DFT results

We ran DFT-PBEsol on Hf4 N4 O6 Ti1 Zr1 (Cm, monoclinic) (at a pressure of 6 GPa) and found that its strong optical absorption onset E_onset at 10 μm⁻¹ is 2.641 eV, its reflectivity at 589 nm is 22.31 %, its 589 nm refractive index is 2.790, its extinction coefficient at 589 nm is 0.000, its 193 nm refractive index is 2.382 and its extinction coefficient at 193 nm is 1.403. When moganite (SiO2) (C2/c) (-1.5% uniaxial strain along [100]) is calculated with non-SCC DFTB (tight binding), the energy relative to the unstrained structure is 0.480 meV atom⁻¹ and the uniaxial normal stress (compression negative) is -0.807 GPa. When Li3 Nb4 (P6/mmm, hexagonal) is calculated with hybrid DFT (HSE06) (remark: without LO-TO splitting), the maximum zone-center phonon frequency (no LO-TO splitting) is 583 cm^-1. We ran DFT (LDA) on Cu1 Mg3 Rh1 Y3 Zn1 (P6̄2m, hexagonal) and found that its density of states N(E) averaged over approximately EF ± 0.4 eV is 0.751 states/eV per atom. We ran revTPSS on Cs2 O6 Pt1 Te1 (P3̄m1, trigonal) and found that its volume is 19.8 Å^3/atom. We ran hybrid DFT (HSE06) on Co2 Fe3 Ni6 Pd1 (Pmm2, orthorhombic) and found that its volume is 11.7 Å^3/atom. When Cl6 Cu2 Mo1 (R3̄, rhombohedral) ((0001) in-plane biaxial strain of +0.75%) is calculated with r²SCAN+D3(BJ), the lattice parameter a is 6.249 Å, the c is 17.32 Å, the theoretical density is 3.705 g/cm^3, the mean nearest-neighbour distance is 2.237 Å, the distance from chlorine to the closest atom in its first coordination shell is 2.215 Å and the maximum first-shell bond length around chlorine is 2.412 Å. When Hg6 S5 Te1 (R3, rhombohedral) is calculated with PET-OMat-S (machine-learned potential) (remark: without LO-TO splitting), the maximum zone-center phonon frequency (no LO-TO splitting) is 251 cm^-1. We ran DFT-PBEsol on Ba2 F12 Hf1 Zr1 (C222, orthorhombic) (ε_biax = +1.5% in the (100) plane, all other strains zero) (remark: doubtful) and found that its mh* (harmonic average over directions) is 1.785 mₑ. When Cs1 F6 Ga1 Hg1 (P312, trigonal) is calculated with DFT-PBEsol, the volume is 19.8 Å^3/atom. We ran PET-OMat-S (machine-learned potential) on Pt7Ni4 (P-1) (+2% biaxial strain in the (010) plane) and found that its energy relative to the unstrained structure is 9.860 meV atom⁻¹ and its average in-plane stress (tensile positive) is 5.537 GPa. When Ag1 Cl1 Cs2 (Cmcm, orthorhombic) is calculated with WC, the computed E_gap is 0.00 eV. When Co3 N1 Pt1 (P4̄m2, tetragonal) is calculated with PBEsol+DMFT (remark: not the ground state), the maximum dynamically screened moment of a d shell in the paramagnetic state is 0.790 μ_B, the max. instantaneous d moment is 1.612 μ_B and the mass enhancement factor is 2.227. We ran G0W0+BSE on 2H-YCuO₂ (P6₃/mmc, hexagonal) (ε_biax = -4.5% in the (0001) plane, all other strains zero) and found that its median photon energy of the optical transitions is 5.694 eV. We ran DFT (r2SCAN) on LaTa2Fe3 (P4/mmm) (spins alternating (100) planes) and found that its density of states N(E) averaged over approximately EF ± 0.4 eV is 0.732 states/eV per atom and its maximum local spin moment is 1.350 μ_B. We ran MACE-MPA-0 (machine-learned potential) on Pd3 Ru1 Te6 (Cm, monoclinic) and found that its lowest ω_opt(Γ) (< 0 if imaginary) is 17.30 cm^-1. When HfZrVTe6 (Cm) is calculated with r²SCAN+rVV10, the lattice parameter a is 15.00 Å, the cell length b is 3.875 Å, the c is 9.534 Å, the theoretical density is 6.859 g/cm^3, the mean nearest-neighbour distance is 2.823 Å and the lattice angle β of the conventional cell is 108.3 degrees. When N2 Ni1 O1 Pb3 (P4/mmm, tetragonal) is calculated with DFT (r2SCAN), the magnetic moment is 0.20 μB/atom. We ran DFT-PBEsol on In1 Ni1 Pd2 (P4/mmm, tetragonal) (using the Pd₂AuIn cell parameters) and found that its magnetic moment is 0.15 μB/atom. When As3 Be4 Rb1 (P4/mmm, tetragonal) is calculated with DFT (r2SCAN), the volume is 18.1 Å^3/atom. When Mo2Re2S3Te5 (P3m1) is calculated with hybrid DFT (HSE06), the magnetic moment is 0.11 μB/atom. When Hf1 Mg1 Pt1 Zn1 (P4₂/mmc, tetragonal) is calculated with hybrid DFT (HSE06), the lowest ω_opt(Γ) (< 0 if imaginary) is 24.29 cm^-1. When fcc argon (Fm3̄m, cubic) (at a pressure of 4.5 GPa) is calculated with vdW-DF-cx, the computed E_gap is 9.42 eV. In the lab, Ar (Fm-3m) at ambient pressure shows a band gap of 14.15 eV. When Sc5Ge3 (P63/mcm) (+2.4% uniaxial strain along [1-100]) is calculated with DFT (r2SCAN), the volume is 20.4 Å^3/atom.